Computed values

Crystal, Symmetry, System, experiment, Functional, Remark, Result
Ba2HfTaO6, P4/mmm, +1% biaxial strain in the (110) plane, -, BEEF-vdW, -, volume 14.7 Å³/atom
LaCuGe, P63/mmc, on the lattice of YbCuGe, -, DFT-PBEsol, -, density of states within about 0.2 eV of the Fermi level 0.568 states/eV per atom
Au4Ga3Bi3, P3m1, (0001)-plane biaxial strain: -0.5%, -, DFT (r2SCAN), -, volume 23.4 Å³/atom
Mo, P63/mmc, -, Mo (Im-3m): volume = 15.58 Å³/atom (diffraction), r2SCAN-L, -, volume 16.1 Å³/atom
C6H18Cl4P2Si, P21/c, under 1 GPa pressure, "C6H18Cl4P2Si (P21/c) at ambient pressure: volume = 11.17 Å³/atom (120 K, diffraction)", r2SCAN+D3(BJ), -, volume 10.2 Å³/atom
Cr2TiZr2N5, R3m, -, -, DFT (r2SCAN), -, volume 10.3 Å³/atom
BaYBi, I4/mmm, -, -, PET-MAD-S 1.6 (machine-learned potential), without LO-TO splitting, highest zone-center phonon 153 cm-1
C8H32N4O16P4, I-4, under 1 GPa pressure, -, optB86b-vdW, -, computed band gap 5.68 eV
Co2TaAl, P4/mmm, -, -, DFT-PBEsol, without LO-TO splitting, highest zone-center phonon 350 cm-1
ZrMg2Ga, I4/mmm, -, -, DFT-PBEsol, -, computed band gap 0.00 eV
NbCrSi3C5, P3m1, -, -, DFT (r2SCAN), -, volume 11.3 Å³/atom
CO2, Pbcn, -, "CO2 (Pa-3): volume = 14.82 Å³/atom (150 K, diffraction)", rVV10, doubtful: two programs disagree under rVV10, volume 13.9 Å³/atom
Ti3NbC2N2, R-3m, at 9 GPa, -, PET-MAD-S 1.6 (machine-learned potential), -, volume 9.8 Å³/atom
titanite-type CaGe2O5, C2/c, at 12 GPa, CaGe2O5 (P1) at ambient pressure: volume = 11.28 Å³/atom (diffraction), DFT (r2SCAN), -, volume 10.6 Å³/atom
SrNiPdSn2, P4/nmm, -, -, DFT-PBEsol, -, density of states within about 0.2 eV of the Fermi level 0.542 states/eV per atom
CaAg6Sb2, P4/mmm, -, -, DFT-PBEsol, -, volume 20.7 Å³/atom
Ti3Fe2Pt, P4/mmm, -, -, DFT-PBEsol, without LO-TO splitting, highest zone-center phonon 336 cm-1
Mn2Rh5Cu, I4/mmm, under 16 GPa pressure, -, PET-OMat-S (machine-learned potential), not the ground state, volume 12.2 Å³/atom
Ag2AuSn4, R-3m, under 2.5 GPa pressure, -, DFT-PBEsol, -, density of states within about 0.2 eV of the Fermi level 0.415 states/eV per atom
MgAl10O16, R3m, +0.8% uniaxial strain along [1-100], -, hybrid DFT (HSE06), -, computed band gap 6.54 eV
Fe3Al2Si, P-3m1, -, -, DFT (r2SCAN), "doubtful: the cells may be in different spin or electronic states, so their differences needn't come from the stated change", spin polarisation near the Fermi level -66.00 %; largest spin moment on one atom 0.735 μB; orbital moment of the most magnetic element 0.018 μB
kappa-aluminum oxide, -, -, "Al2O3 (sapphire, R-3c): refractive index = 1.762 (mean index)", DFT (r2SCAN), -, onset of strong absorption (10 per μm) 7.467 eV; reflectance at 589 nm 6.958 %; refractive index at 589 nm 1.717; extinction coefficient at 589 nm 0.000; refractive index at 193 nm 1.924; extinction coefficient at 193 nm 0.066
PbZn2O3, Immm, -, -, DFT-PBEsol, -, volume 12.5 Å³/atom
sulfur (S), C2/m, -, -, HSE06+D3(BJ), -, computed smallest direct gap 1.782 eV
Ga4Al4TeSe7, P3m1, -, -, r2SCAN+D3(BJ), -, computed smallest direct gap 1.496 eV
Pb3Sn3S4Se2, P3m1, -3% axial strain in the [11-20] direction, -, hybrid DFT (HSE06), "doubtful: the cells may differ in a second way, such as a distortion that only some of them made, so their differences needn't come from the stated change", computed smallest direct gap 0.373 eV; energy relative to the unstrained cell 2.749 meV/atom
Co3Mo2Al, P4/mmm, -, -, DFT-PBEsol, -, lowest optical phonon at the zone centre (negative if imaginary) 119.5 cm⁻¹
Cd2Mn2SSe3, P1, +1.2% axial strain in the [001] direction, -, DFT (r2SCAN), -, magnetic moment 0.00 μB/atom
Hf3Ti3CoSeS, P-6, -, -, DFT (r2SCAN), -, density of states within about 0.2 eV of the Fermi level 0.546 states/eV per atom; shear modulus (Hill average) 85.44 GPa; Young's modulus (Hill average) 215.8 GPa; elastic constant C11 249.6 GPa; elastic constant C12 93.45 GPa; elastic constant C13 107.2 GPa
magnesium orthosilicate (Mg2SiO4), P-3m1, (0001)-plane biaxial strain: -0.8%, -, PBEsol+D3(BJ), -, hole mass (harmonic mean over directions) 3.572 m_e
Hg2Cd6S7Se, P3m1, (11-20)-plane biaxial strain: +2%, -, DFT-PBEsol, -, volume 25.8 Å³/atom
Zn6Te5S, I222, -, -, MACE-MPA-0 (machine-learned potential), -, volume 25.1 Å³/atom